Task: estimate the DFT-PBEsol result for Co₄FeGa₃ (Pmmm, #47).
Answer: N(E) within ~0.2 eV of EF 0.501 states/eV per atom, spin polarization around the Fermi energy 31.25 % and largest on-site spin moment 2.752 Bohr magnetons

Q: What does HSE03 give for Au₄In (Imma, #74)?
A: The N(E) within ~0.2 eV of EF is 0.267 states/eV per atom.

Task: estimate the DFT-PBEsol result for AuAg4NiSn2 (Amm2).
Answer: N(E) within ~0.2 eV of EF 0.393 states/eV per atom

Q: What does N12-SX give for CuS₂Sr (P4/mmm, #123)?
A: The N(E) within ~0.2 eV of EF is 0.178 states/eV per atom and the average band velocity magnitude at EF is 10.57 10⁵ m/s.

Q: What does SCAN+rVV10 give for Co2Te (Cmcm)?
A: The N(E) within ~0.2 eV of EF is 0.704 states/eV per atom, the spin polarization around the Fermi energy is -27.30 % and the largest on-site spin moment is 1.722 Bohr magnetons.

Task: estimate the WC result for CoIrMgSn (F4̄3m, #216) (+3% biaxial strain in the (110) plane).
Answer: N(E) within ~0.2 eV of EF 0.479 states/eV per atom, average band velocity magnitude at EF 3.871 10⁵ m/s, spin polarization around the Fermi energy 33.64 % and largest on-site spin moment 0.376 Bohr magnetons

Task: estimate the DFT (LDA) result for AsCrS₄ (C2/m, #12) (started as C2/m (form 2)).
Answer: N(E) within ~0.2 eV of EF 0.588 states/eV per atom, spin polarization around the Fermi energy 42.20 % and largest on-site spin moment 2.183 Bohr magnetons

Task: estimate the HSE12 result for GePu (Pnma, #62).
Answer: N(E) within ~0.2 eV of EF 0.262 states/eV per atom, spin polarization around the Fermi energy 6.41 % and largest on-site spin moment 5.019 Bohr magnetons

Task: estimate the DFT-r2SCAN result for Al₅CuRh₄ (P4/mmm, #123).
Answer: N(E) within ~0.2 eV of EF 0.226 states/eV per atom

Q: What does DFT-PBEsol give for BeLi₂Sn (F4̄3m, #216)?
A: The N(E) within ~0.2 eV of EF is 0.029 states/eV per atom, the G_VRH is 45.58 GPa, the Hill Young's modulus EH is 106.4 GPa, the elastic stiffness constant C11 is 92.93 GPa, the elastic stiffness constant C12 is 33.57 GPa and the elastic stiffness constant C44 is 60.77 GPa.

Experiment gives Ba2CoMoO6 (Fm-3m) an ordered moment of 2 μB (for Co, 4 K, neutron diffraction).
Task: estimate the optB88-vdW+SOC result for Ba2CoMoO6 (Fm-3m).
Answer: N(E) within ~0.2 eV of EF 0.463 states/eV per atom, largest on-site spin moment 1.315 Bohr magnetons and maximum absolute m_orb over all atomic sites 0.082 Bohr magnetons

Q: What does HSE03 give for AgLa₂Tb (Imm2, #44) (remark: not the ground state)?
A: The N(E) within ~0.2 eV of EF is 0.971 states/eV per atom, the spin polarization around the Fermi energy is -4.69 % and the largest on-site spin moment is 6.209 Bohr magnetons.

Q: What does MS-PBEl give for MoNb₂S₂Se₄ (P3m1, #156)?
A: The N(E) within ~0.2 eV of EF is 0.560 states/eV per atom.

Task: estimate the DFT-r2SCAN result for B₄VW (Pmmm, #47).
Answer: N(E) within ~0.2 eV of EF 0.420 states/eV per atom

Q: What does DFT (LDA) give for titanium diselenide (P6₃mc, #186) (at 3 GPa) (remark: doubtful: the average over energy may be far from the value at the Fermi level itself, and can even change the other way)?
A: The N(E) within ~0.2 eV of EF is 0.360 states/eV per atom.

Task: estimate the DFT-r2SCAN result for Mn2NiMoO6 (R3) (remark: doubtful).
Answer: N(E) within ~0.2 eV of EF 0.412 states/eV per atom, spin polarization around the Fermi energy -98.41 % and largest on-site spin moment 4.247 Bohr magnetons